Within optB86b-vdW, a neutral Ge antisite on the Co site (6-fold site) in Ti4Co7Ge6 (titanium cobalt germanide) (space group Im-3m) (supercell size: 34 atoms) (remark: doubtful) is found to have a density of states within about 0.4 eV of the Fermi level of 0.847 states/eV per atom.
lautite (AsCuS) was studied in LDA, where its density of states within about 0.4 eV of the Fermi level equals 0.080 states/eV per atom.
Within GGA-PBE, Ta replacing Zr (site 1 of 2) in GeO8SiZr2 (space group I-4) (substitution level 1/8) is found to have a substitution energy of 3.59 eV.
Within r²SCAN, O replacing N (site 2 of 3) in ordered Sc0.8In0.2N (space group R-3m) (O doping level: 6.67%) is found to have a lattice constant a of 3.215 Å, a lattice constant c of 39.14 Å, a mean distance from the doped site to its 6 nearest neighbours of 2.303 Å and a change in volume per atom of -0.308 %.
Within PBE+D3(BJ), PbO-type FeTe is found to have a density of states within about 0.2 eV of the Fermi level of 0.639 states/eV per atom, a mean Fermi velocity of 3.270 10⁵ m/s, a spin polarisation near the Fermi level of 19.77 % and a largest spin moment on one atom of 2.039 μB. In the lab, it shows an ordered moment of 2 μB (for Fe, approximate value, slight excess Fe, neutron diffraction).
Within r²SCAN, Zn replacing Ga (site 2 of 3) in Ga5InN6 (gallium indium nitride) (space group R3) (Zn doping level: 10%) is found to have a lattice constant a of 5.620 Å, a lattice constant c of 15.93 Å, a mean distance from the doped site to its 4 nearest neighbours of 2.011 Å and a change in volume per atom of 0.301 %.
A 2D slab of rhombohedral Bi2Se3 (1L nanosheet) was studied in PBE+D3, where its calculated band gap equals 0.92 eV. When Bi2Se3 (tetradymite-type layered, R-3m) is measured, the optical gap is 0.63 eV (few layers, film, 3 layers, optical absorption).
Ga2AlNAs2 (space group Imm2) was studied in MACE-MPA-0 (machine-learned potential) (remark: doubtful: it relaxed to a cell whose proportions differ from the given one's by over 8%), where its formation energy equals -0.34 eV/atom.
Within r²SCAN, a (001) film of CaCl2 (about 10 Å thick) is found to have an electron affinity of 1.34 eV.
Bi2GeSe2Te2 (space group R3m) was studied in r2SCAN+rVV10 (remark: doubtful: it includes the strain energy of another functional's geometry), where its formation energy equals -0.28 eV/atom.
GeHfO8SiZr (space group I-4) was studied in MACE-MPA-0 (machine-learned potential), where its bulk modulus equals 217 GPa.
Within RPBE, a (100)-oriented surface of GaNbO4 (gallium niobium oxide) (space group C2/m) (17.9-Å-thick slab) is found to have an ionization energy of 7.54 eV.
A neutral vacant O site (site 4 of 4) in Ba3HfNb2O9 (barium hafnium niobium oxide) (space group P4/mmm) (supercell size: 30 atoms) was studied in r²SCAN, where its mean outward shift of the defect site's first shell of neighbours equals 0.026 Å and its largest shift of a host atom equals 0.026 Å.
As2In4NP (space group Pm) was studied in r²SCAN, where its density of states within about 0.4 eV of the Fermi level equals 0.115 states/eV per atom.
Within GGA-PBEsol, a (10-10)-oriented surface of La-Pd-Cd-Pb compound La2Pd4CdPb (space group P-3m1) (4.0-Å-thick slab) is found to have a work function of 3.35 eV.
A (11-20)-oriented surface of Ag-Al compound AgAl (space group P-6m2) (8.8-Å-thick slab) was studied in r²SCAN, where its work function equals 4.13 eV.